First-principles data

HSE run on Cu2ScInS4 [P2221] finished: volume = 21.4 Å³/atom
HSE run on chalcopyrite ZnSnP2 [I-42d], +1% biaxial strain in the (110) plane finished: volume = 23.1 Å³/atom
MACE-MPA-0 (machine-learned potential) run on GdF3 (gadolinium trifluoride) [P63/mmc] finished: volume = 12.4 Å³/atom
HSE06+D3(BJ) run on C8H32N4O16P4 [I-4], pressurized to 2 GPa finished: volume = 8.0 Å³/atom
MACE-MPA-0 (machine-learned potential) run on Hf3Fe2Cu [P4/mmm] finished: volume = 16.0 Å³/atom
GGA-PBEsol run on Mo3IrN [Pm-3m] finished: volume = 13.2 Å³/atom
PET-MAD-S 1.6 (machine-learned potential) run on InGaZnO4 (IGZO) [R3m], (10-10) plane strained biaxially by +1.5% finished: volume = 11.8 Å³/atom
EAM (force field) run on Co4NiPt4Cu [Cm], at 4.5 GPa finished: volume = 12.1 Å³/atom
r²SCAN run on MgZnS2 [Pmc21] finished: volume = 21.1 Å³/atom
GGA-PBEsol run on In2S3 [Cc] finished: volume = 25.4 Å³/atom; vs measured: In2S3 (R-3c): volume 21.83 Å³/atom (diffraction)
r²SCAN run on Mg2CuHg3O6 [C2/m] finished: volume = 13.3 Å³/atom
r²SCAN run on TaTcIrAl [P-43m] finished: volume = 14.9 Å³/atom
MACE-MPA-0 (machine-learned potential) run on InNi8CuSn2 [P3m1] finished: volume = 13.2 Å³/atom
PET-OMAD-S (machine-learned potential) run on Pb2Mg2SeTe3 [P-4m2] finished: volume = 37.0 Å³/atom
PBEsol+D3(BJ) run on CuTlTe2 [P-4m2] finished: volume = 29.3 Å³/atom
WC run on Pb4Rh2Au2CN [I4/mmm] finished: volume = 20.4 Å³/atom
r²SCAN run on Cu2STe [R3m], pressurized to 3 GPa finished: volume = 19.8 Å³/atom
rMS-RPBEl run on Sc3Pd2In4 [P-6] finished: volume = 20.6 Å³/atom
GGA-PBEsol run on TiTaFeCo [F-43m] finished: volume = 13.3 Å³/atom
PET-OMat-S (machine-learned potential) run on In2B3N5 [I-4m2] finished: volume = 9.2 Å³/atom
r²SCAN run on HfSi3S8 [C2/m] finished: volume = 18.2 Å³/atom
r²SCAN run on Pt3PdNi4 [Pmm2] finished: volume = 13.1 Å³/atom
SevenNet-0 (machine-learned potential) run on AgCo2GaTe4 [I-42m] (remark: not the ground state) finished: volume = 27.4 Å³/atom
r²SCAN run on Fe4SiGe3 [Im-3m] finished: volume = 11.3 Å³/atom